DFT (PBEsol) predicts that nitrogen-site fluorine (site 3 of 8) in trigonal ordered CrW0.5Mo0.5N2 [P3m1] (doped with 4.17% fluorine) has a density of states within about 0.4 eV of the Fermi energy of 0.591 states/eV per atom. optB88-vdW predicts that cubic ordered Ti3Te0.5Se0.5 [Pm-3] has a K0 of 113 GPa. DFT (PBEsol) gives a neutral Al-on-Nb antisite in TiNb2Mo4Al [R-3m] (32-atom cell, from the pure elements) a ΔEf of 0.0 eV. DFT (PBEsol) predicts that rhombohedral VZrCN [R-3m] has an a of 3.091 angstrom and a c of 30.16 angstrom. HSE06 hybrid DFT predicts that Y3InO6 [R-3] has a calculated largest spacing between adjacent energy levels near the Fermi level of 5.228 eV and a calculated E_LUMO − E_HOMO of 5.228 eV. Experiment gives Y1.5In0.5O3 (alloy, Ia-3) a band gap of 4.7 eV (film, UV-vis transmission). DFT (PBEsol) predicts that a neutral gallium-on-palladium antisite defect in tetragonal CaPtPdGa2 [P4/nmm] (supercell of 30 atoms) has a density of states within about 0.4 eV of the Fermi energy of 0.473 states/eV per atom. r2SCAN meta-GGA predicts that orthorhombic ordered LaP0.2As0.8 [Immm] (remark: without LO-TO splitting) has an ω_max(Γ) of 237 cm-1. HISS predicts that the tetragonal Sn4PSe3 (100) surface [I4/mmm] (5.8-Å-thick slab) (remark: doubtful) has a density of states within about 0.2 eV of the Fermi energy of 0.301 states/eV per atom. HSE06 hybrid DFT predicts that the monoclinic vanadyl molybdate (010) surface [Cm] (7.4-Å-thick slab) has a calculated VBM–CBM gap of 0.5 eV. Experiment gives bulk VMoO5 (P4/n) an optical gap of 0.9 eV (direct allowed plot, lower of two edges, photoacoustic spectroscopy). HISS predicts that the trigonal ordered Mg0.25Cd0.75Se0.75Te0.25 (11-20) surface [P3m1] (4.4-Å-thick slab) has an ionization potential of 6.7 eV. HSEsol predicts that the hexagonal Y3FeAl3Sn2 (10-10) surface [P-62m] (18.6-Å-thick slab) (remark: doubtful: it includes the strain energy of another functional's geometry) has a surface formation energy of 1.3 J/m2. r²SCAN+D3(BJ) predicts that a 2D form of trigonal Mg2Al2S2Se3 [P-3m1] (1-layer) has a calculated VBM–CBM gap of 2.2 eV. r²SCAN+rVV10 gives a neutral W vacancy (6-fold site) in YAgW2O8 [C2/m] (24-atom cell) a total spin moment ms of the cell of 2 μ_B and a highest spin magnetic moment among all atomic sites of 0.623 μ_B. r²SCAN+rVV10 gives a neutral vanadium vacancy defect (10-fold site) in triclinic ordered Zr0.5Ti0.5VSi4 [P1] (supercell of 36 atoms) a density of states within about 0.4 eV of the Fermi energy of 0.374 states/eV per atom. r2SCAN meta-GGA predicts that indium-site copper in α′-Ag3In (substitution level 1/8) has a density of states within about 0.4 eV of the Fermi energy of 0.285 states/eV per atom. r2SCAN meta-GGA predicts that monoclinic Ni5Cu7 [C2/m] has an a of 10.57 angstrom, a lattice parameter b of 3.533 angstrom and a c of 7.872 angstrom. DFT (PBEsol) gives Ni2Fe2CoPd2 [Pm] a cell volume per atom of 12 Å^3/atom. r²SCAN+D3(BJ)-ATM predicts that the (100) surface of Ag8In [I4/mmm] (8.7 Å film) has a surface formation energy of 1.2 J/m2. DFT (PBEsol) predicts that arsenic-site antimony in hexagonal Nb2BAs [P63/mmc] (substitution level 1/8) has a density of states within about 0.4 eV of the Fermi energy of 0.311 states/eV per atom. rVV10 gives a 2D form of tetragonal AcSbOSe2 [P4/nmm] (1-layer) a formation energy of -1.7 eV atom⁻¹. MACE-MPA-0 (machine-learned potential) predicts that a neutral hafnium vacancy defect (site 1 of 4) in rhombohedral Hf7C3 [R-3m] (Hf-rich environment, 30 atoms per supercell) has a ΔEf of 2.5 eV. DFT (PBEsol) gives a neutral niobium vacancy defect in orthorhombic NbPtPd4 [Cmmm] (36-atom supercell, elemental reference states) a ΔEf of 3.0 eV. r2SCAN meta-GGA predicts that a neutral lanthanum vacancy defect (12-fold site) in tetragonal La2Pd5Si2 [P4/mmm] (supercell of 36 atoms) has a density of states within about 0.4 eV of the Fermi energy of 0.507 states/eV per atom. r2SCAN meta-GGA predicts that As substituting for Se (site 9 of 9) in Ta4MoSSe9 [Cm] (1 in 27) has a density of states within about 0.4 eV of the Fermi energy of 0.595 states/eV per atom. PET-OMAD-S (machine-learned potential) predicts that orthorhombic YSc2Cu [Cmcm] has a cell volume per atom of 22 Å^3/atom. DFT-LDA predicts that the monoclinic Y5HfP6 (010) surface [C2/m] (5.9-Å-thick slab) has an E_vac − EF of 3.6 eV. PET-OMAD-S (machine-learned potential) gives a neutral Hg-on-Se antisite (site 6 of 7) in Cd7HgSe7Te [P3m1] (48-atom cell, from the pure elements) a ΔEf of 2.8 eV. r2SCAN meta-GGA predicts that the orthorhombic gadolinium indate (100) surface [Pnma] (8.8-Å-thick slab) has an ionization potential of 5.9 eV. r2SCAN meta-GGA predicts that titanium-site magnesium in MgAgAs-type TiPtGe (substitution level 1/8) has a ΔE_sub of 1.7 eV. r2SCAN meta-GGA predicts that carbon-site boron (site 2 of 4) in trigonal ordered Si1.5Sn0.5C [P3m1] (substitution level 1/12) has an a of 3.469 angstrom, a c of 17.62 angstrom, a doped-site bond distance d_avg, averaged over the 4 nearest neighbours of 2.141 angstrom and a relative variation of the volume per atom of 0.276 %. HSE06 hybrid DFT gives K2HgSeTe [P21/m] a cell volume per atom of 39 Å^3/atom. TM gives Y2Au3Zn4Al [P-4m2] a density of states within about 0.4 eV of the Fermi energy of 0.481 states/eV per atom.